At the LAK level, alpha-bismuth triborate [C2] shows a cell parameter a of 7.113 Å, a b-axis length of 5.095 Å, a c of 6.583 Å and a β angle of 105.66 deg. As measured, it has a = 7.12, b = 4.995, c = 6.508 Å (four-circle X-ray diffraction, on the paper's own axes).
According to LDA, Cs2PdSe8 [I41/acd] has a cell parameter a of 14.578 Å and a c of 12.454 Å.
According to revPBE, GdPd₃ [Pm3̄m] has a cell parameter a of 4.180 Å. Experimentally, it has a = 4.085 Å (304 K, X-ray diffraction).
According to rev-vdW-DF2, rock-salt magnesium sulfide [Fm3̄m] has a cell parameter a of 5.208 Å. In experiments on it, a = 5.2 Å (cubic, 298 K).
At the PBEsol level, orthorhombic SiSe2 [Ibam] shows a cell parameter a of 6.311 Å, a b-axis length of 9.287 Å and a c of 5.860 Å. As measured, it has a = 6.003 Å (quoted from Pearson's Handbook, on the paper's own axes).
At the r²SCAN0 level, TbInO3 [P63cm] shows a cell parameter a of 6.277 Å and a c of 12.213 Å. When it is measured, a = 6.309, c = 12.307 Å (273 K, diffraction).
According to optB86b-vdW, chromium tetraphosphide [C2/c] has a cell parameter a of 5.193 Å, a b-axis length of 10.726 Å, a c of 5.693 Å and a β angle of 110.31 deg. Measurements on it find a = 5.192, b = 10.761, c = 5.77 Å (powder X-ray diffraction, on the paper's own axes).
According to PBE0, zinc-blende CdS [F-43m] has a cell parameter a of 5.882 Å. When it is measured, a = 5.81 Å (zincblende, 298 K).
At the LDA level, skutterudite CeOs₄P₁₂ shows a cell parameter a of 8.009 Å. When CeOs4P12 (Im-3) is measured, a = 8.063 Å (filled skutterudite, LaFe4P12 type).
According to vdW-DF-cx, half-Heusler niobium iron antimonide has a cell parameter a of 5.900 Å. In experiments on it, a = 5.95 Å (half-Heusler).
At the PBE level, K₂FeGe₃Se₈ [P2₁] shows a cell parameter a of 7.551 Å, a b-axis length of 12.924 Å, a c of 17.879 Å and a β angle of 97.01 deg.
At the r2SCAN level, SeCl4 [C2/c] shows a cell parameter a of 16.797 Å, a b-axis length of 10.136 Å, a c of 15.135 Å and a β angle of 116.69 deg.
At the RPBE level, SrIn2As2 [P63/mmc] shows a cell parameter a of 4.354 Å and a c of 18.569 Å. In experiments on it, a = 4.222, c = 18.11 Å (hexagonal EuIn2P2 type, single crystal, 200 K, single-crystal X-ray diffraction).
At the revPBE+D3 level, austenitic Ni₂MnGa shows a cell parameter a of 5.720 Å. When it is measured, a = 5.825 Å (cubic L2_1 Heusler austenite, powder, neutron diffraction).
At the r2SCAN level, cubic silver phosphate shows a cell parameter a of 6.018 Å. When it is measured, a = 6.004 Å (diffraction structure determination).
At the r2SCAN level, gamma-silver tungstate [Fd3̄m] shows a cell parameter a of 9.347 Å. In the lab, Ag2WO4 (Fd-3m) shows a = 9.35 Å (powder).
At the B3LYP level, europium(III) tungstate [C2/c] shows a cell parameter a of 7.788 Å, a b-axis length of 11.671 Å, a c of 11.595 Å and a β angle of 109.58 deg.
According to PBE0, LaPt [Cmcm] has a cell parameter a of 3.972 Å, a b-axis length of 11.113 Å and a c of 4.606 Å. Measurements on it find a = 3.974, b = 11.037, c = 4.558 Å (on the paper's own axes).
According to PBE, cubic GaMo₄S₈ has a cell parameter a of 9.818 Å. In the lab, GaMo4S8 (F-43m) shows a = 9.73 Å (single crystal, X-ray diffraction).
According to HSE06+D3, klockmannite copper(II) selenide [P6₃/mmc] has a cell parameter a of 3.956 Å and a c of 17.023 Å. When CuSe (P63/mmc) is measured, a = 3.976, c = 17.243 Å (B18).
According to rVV10, CeRh₃ [Pm3̄m] has a cell parameter a of 4.108 Å. In experiments on it, a = 4.015 Å (polycrystal, powder X-ray diffraction).
At the r²SCAN+rVV10 level, tetragonal Heusler Rh₂FeSn shows a cell parameter a of 4.118 Å and a c of 6.974 Å. As measured, it has a = 4.15, c = 6.912 Å (tetragonally distorted Heusler, 293 K).
According to r²SCAN0, L12 Fe3Pt [Pm-3m] has a cell parameter a of 3.769 Å. In the lab, it shows a = 3.727 Å.
At the HSE06 level, LiFePO4 [Pnma] shows a cell parameter a of 10.343 Å, a b-axis length of 6.004 Å and a c of 4.689 Å. As measured, it has a = 10.322, b = 6.003, c = 4.686 Å (olivine, Pnma setting, powder XRD refinement, on the paper's own axes).
At the optB88-vdW level, silver [Fm3̄m] shows a cell parameter a of 4.134 Å. Experiment gives Ag (Fm-3m) a = 4.086 Å (fcc).
At the HSEsol level, Li₃NiCoMnO₆ [C2] shows a cell parameter a of 4.901 Å, a b-axis length of 8.465 Å, a c of 4.961 Å and a β angle of 109.36 deg.
According to HSE06, X2-yttrium orthosilicate has a cell parameter a of 14.402 Å, a b-axis length of 6.758 Å, a c of 10.442 Å and a β angle of 122.14 deg. In experiments on Y2SiO5 (C2/c), a = 14.406, b = 6.728, c = 10.421 Å (diffraction, on the paper's own axes).
At the r²SCAN+D3 level, pyrochlore ytterbium titanate shows a cell parameter a of 9.987 Å. In the lab, it shows a = 10.091 Å (diffraction).
At the rev-vdW-DF2 level, KEuSiS4 [P21] shows a cell parameter a of 6.522 Å, a b-axis length of 6.522 Å, a c of 8.595 Å and a β angle of 108.04 deg.
According to MS2, TaPt3 [P21/m] has a cell parameter a of 4.860 Å, a b-axis length of 5.522 Å, a c of 9.257 Å and a β angle of 100.66 deg.
At the BLYP level, Heusler Pd2ZrAl [Fm-3m] shows a cell parameter a of 6.554 Å. In experiments on Pd2ZrAl (Fm-3m), a = 6.394 Å (polycrystal, powder X-ray diffraction).
According to HSEsol, iridium triantimonide [Im3̄] has a cell parameter a of 9.205 Å. As measured, it has a = 9.253 Å.